Calculated properties

Crystal & Space group & System & Functional & Result & observed \\
\hline
rhombohedral Al2S5SeZn3 & No. 146 & temperature: 300, mass of: Se, mass: 200.6 & Boltzmann equation in the hybrid HSE06, with Se's mass set to 200.6 & mean lattice thermal conductivity at 300 K by the Boltzmann equation in HSE06, with one element's mass changed 7.01 W/(m K); lattice thermal conductivity in its best direction at 300 K by the Boltzmann equation in HSE06, with one element's mass changed 7.12 W/(m K); lattice thermal conductivity in its worst direction at 300 K by the Boltzmann equation in HSE06, with one element's mass changed 6.79 W/(m K); ratio of the best direction's lattice thermal conductivity to the worst's at 300 K by the Boltzmann equation in HSE06, with one element's mass changed 1.05; mean lattice thermal conductivity with one isotope of each element at 300 K by the Boltzmann equation in HSE06, with one element's mass changed 7.25 W/(m K); mean width of the phonons, as a share of their frequency, at 300 K by the Boltzmann equation in HSE06, with one element's mass changed 1.49 % & - \\
rhombohedral GeSbTe3 & No. 148 & - & r2SCAN+rVV10 & magnetic moment 0.0 μB/atom & - \\
hexagonal Al2Ir3Pr & No. 191 & - & r2SCAN & width of the hyperbolic range of photon energy 0.00 eV; chroma C* 3; lightness L* 82; redness a* -2; yellowness b* 2; least plasma energy over polarisations 3.39 eV & - \\
chalcopyrite silver aluminium sulfide & No. 122 & - & B3LYP & volume 22 Å³/atom & volume = 20.80 Å³/atom (diffraction) \\